Calculated properties

rVV10 run on B2NAs (C2/m, No. 12), under biaxial strain of -1% in the (001) plane finished: largest N–ligand distance in the first coordination shell = 1.525 Å, out-of-plane strain normal to (001) = 0.282 %
SCAN run on Ti5C2N3 (R-3m, No. 166), at the lattice parameters of Zr5C2N3 finished: calculated band gap = 0.00 eV
r2SCAN+D4 run on wurtzite aluminum nitride (P6_3mc, No. 186), P = 9 GPa finished: lowest optical-branch frequency at the BZ center (negative for an imaginary mode) = 249.9 cm-1, mean high-frequency relative permittivity = 4.132, direction-averaged n(0) = 2.033, refractive index difference ne − no = 0.049; vs measured: AlN (P63mc) at ambient pressure: electronic permittivity 4.6, refractive index 2.15 (at 413.3 nm)
HSE06@PBE run on yttrium orthoaluminate (R32, No. 155), -1% strain applied along the [0001] axis finished: calculated lowest direct band-gap energy E_dir = 6.060 eV
GGA-PBEsol run on diamond (carbon), under biaxial strain of -3% in the (001) plane finished: calculated band gap = 3.63 eV; vs measured: unstrained C (diamond, Fd-3m): band gap 5.48 eV (0 K)
PET-OMAD-S (machine-learned potential) run on Al5InN6 (P31m, No. 157), under biaxial strain of -3% in the (0001) plane (remark: without LO-TO splitting) finished: highest phonon wavenumber at q = 0 (without LO–TO splitting) = 794 cm-1
Tersoff (force field) run on Si9C (Imm2), +2.25% shear strain between [001] and [010] finished: elastic strain energy = 2.276 meV per atom, shearing stress (τ) = 1.839 GPa
PET-MAD-S 1.6+D3(BJ) (machine-learned potential) run on rock-salt SrTe (Fm-3m) finished: Voigt–Reuss–Hill shear modulus = 23.05 GPa, VRH Young's modulus = 57.14 GPa, elastic constant C11 = 87.72 GPa, elastic constant C12 = 10.99 GPa, elastic constant C44 = 16.17 GPa, Voigt-Reuss-Hill Poisson ratio ν_VRH = 0.240
PBE+D3 run on copper(I) iodide (P3m1, No. 156), under biaxial strain of -1% in the (0001) plane finished: electron effective mass m* = 0.23 m_0; vs measured: unstrained CuI (F-43m): electron mass 0.3 m_e (quoted handbook value)
GGA-PBE run on C54 titanium disilicide (Fddd, No. 70), under biaxial strain of +1.5% in the (001) plane finished: lattice parameter along the a axis = 4.885 Å, lattice parameter b = 8.401 Å, unit cell dimension c = 8.537 Å, density = 3.945 g/cc, mean nearest-neighbour distance = 2.549 Å, minimum first-shell distance around Si = 2.542 Å; vs measured: TiSi2 (Fddd): a = 4.8, b = 8.27, c = 8.55 Å (quoted from Rosenkranz and Frommeyer, on the paper's own axes); unstrained TiSi2 (Fddd): density 4.07 g/cm³
GGA-PBE run on WTa3O8 (Cmmm, No. 65), under biaxial strain of +2% in the (001) plane finished: calculated band gap = 0.00 eV
PW91 run on SrCaCu2O4 (I4/mmm, No. 139), ε_biax = +1% in the (001) plane, all other strains zero finished: density of electronic states g(E) within roughly 0.2 eV on either side of the Fermi level = 0.197 states/eV per atom, elastic strain energy = 2.789 meV per atom, half-trace of the in-plane stress tensor (compression negative) = 3.703 GPa
GGA-PBE run on ScN (P63mc), on the lattice of InN finished: Voigt–Reuss–Hill shear modulus = 51.53 GPa, VRH Young's modulus = 129.6 GPa, elastic constant C11 = 170.3 GPa, elastic constant C12 = 66.56 GPa, elastic constant C13 = 55.58 GPa
GGA-PBE run on Ag5CuSn2 (P21/m), +2.4% uniaxial strain along [001] finished: density of electronic states g(E) within roughly 0.4 eV on either side of the Fermi level = 0.257 states/eV per atom
r²SCAN run on Pd3Ir (C2/c, No. 15) finished: volume per atom = 14.7 Å³ per atom
GGA-PBEsol run on Si3Ge3N8 (Pm, No. 6) finished: directional harmonic mean hole mass ⟨1/mh*⟩⁻¹ = 1.288 m_0
r²SCAN run on TiHfCN (P4/mmm, No. 123) finished: volume per atom = 11.1 Å³ per atom
SevenNet-l3i5+D3(BJ) (machine-learned potential) run on Mo4S5Se3 (Pm, No. 6), Pm-ordered, unlike-pair fraction 50% finished: volume per atom = 18.4 Å³ per atom
GGA-PBE run on LuGaSn (Imma, No. 74) finished: volume per atom = 23.3 Å³ per atom
GGA-PBEsol run on Ni2GaSb (Pmn21), -1.2% uniaxial strain along [001] finished: volume per atom = 14.7 Å³ per atom
GGA-PBEsol run on Ba2NbSnO6 (P4/mmm) finished: density = 6.753 g/cc, mean nearest-neighbour distance = 2.212 Å, lattice parameter along the a axis = 4.148 Å, unit cell dimension c = 8.319 Å, mean Nb-site bond distance (CN = 6) = 2.036 Å
GGA-PBEsol run on CdZnSeTe (R3m, No. 160), +1.5% strain applied along the [1-100] axis finished: average Poisson strain = -0.470 %
GGA-PBE run on HgZnS2 (P3m1) finished: lattice parameter along the a axis = 4.023 Å, unit cell dimension c = 20.08 Å, density = 5.841 g/cc, mean nearest-neighbour distance = 2.442 Å, minimum first-shell distance around S = 2.349 Å, largest S–ligand distance in the first coordination shell = 2.563 Å
r2SCAN+rVV10 run on MnAg (Pm-3m, No. 221) (remark: not the ground state) finished: volume per atom = 16.4 Å³ per atom
MACE-MPA-0 (machine-learned potential) run on La2PbHfO6 (P4/mmm, No. 123) (remark: without LO-TO splitting) finished: highest phonon wavenumber at q = 0 (without LO–TO splitting) = 735 cm-1
GGA-PBE run on Zr2Ge2PI (P4mm, No. 99) (remark: doubtful) finished: density of electronic states g(E) within roughly 0.2 eV on either side of the Fermi level = 0.217 states/eV per atom
GGA-PBE run on BaS2 (C2/c), +4.5% shear strain between [100] and [010] (remark: doubtful) finished: directional harmonic mean hole mass ⟨1/mh*⟩⁻¹ = 1.490 m_0
PET-OMAD-S (machine-learned potential) run on Ti2TaNbRu4 (P4/mmm, No. 123), -1% strain applied along the [110] axis finished: volume per atom = 14.8 Å³ per atom
r²SCAN run on Ca2TiSnO6 (P4/mmm, No. 123) (remark: doubtful: it includes the strain energy of another functional's geometry) finished: E_f = -2.85 eV atom⁻¹
HSE06@PBE run on InGaAlP3 (Cm, No. 8), Cm-ordered, unlike-pair fraction 57% finished: calculated band gap = 2.17 eV
r²SCAN run on Na2NiAlF7 (Imma) finished: maximum site-projected spin moment = 1.723 Bohr magnetons; vs measured: Na2NiAlF7 (phase not stated): ordered moment 1.1 μB (for Ni, 4.2 K, neutron diffraction)
GW (G0W0 from PBE) run on lithium thioindate (P3m1, No. 156) finished: calculated lowest direct band-gap energy E_dir = 1.976 eV; vs measured: LiInS2 (Pna21): band gap 3.57 eV (298 K)